Computed values

MgAl3SiP5 (C222); r²SCAN+rVV10; net moment 0.0 μB per atom
Cu2Nb4O11 (P21); HSE06, on the structure from r²SCAN+U; electronic permittivity in HSE06 5.68
PTO (P63mc); r2SCAN; energy of formation -2.4 eV per atom [experiment: PbTiO3 (P4mm): formation enthalpy -1194 kJ/mol (298 K, Kubaschewski's thermochemical tables)]
Ra3GaN3 (P21/c); r2SCAN; volume 22 Å³ per atom